ordered MnNi2In0.5Ga0.5 in P4/mmm
functional: DFT-r2SCAN
net spin moment: 1.18 μB per atom
experiment: MnNi2In0.5Ga0.5 (alloy, Fm-3m): saturation moment per atom = 1.034 μB (6 K, SQUID magnetometry)

SnInZnN3 in Pnnm, (100) face
functional: DFT-r2SCAN
surface formation energy: 0.78 J/m^2

Cs16Li16Co7O32B in P1
functional: r2SCAN+U
mass density: 4.41 g/cm³

neodymium(III) nitride (NdN) in F-43m
functional: DFT-r2SCAN
remark: 4f moments left out
net spin moment: 0.00 μB per atom
experiment: NdN (NaCl type, Fm-3m): saturation moment per atom = 1.55 μB (0 K)

In4GaSbAs4 in I-4, (120) surface
functional: DFT-r2SCAN
surface formation energy: 0.55 J/m^2

RhCrO3 in R-3
functional: DFT-HSE06
net spin moment: 0.00 μB per atom

MgCdZn3O5 in Pna21, (150) surface
functional: DFT-r2SCAN
surface formation energy: 1.12 J/m^2

Rh3Ru2 in P-3m1
functional: DFT-r2SCAN
E_form: 0.00 eV/atom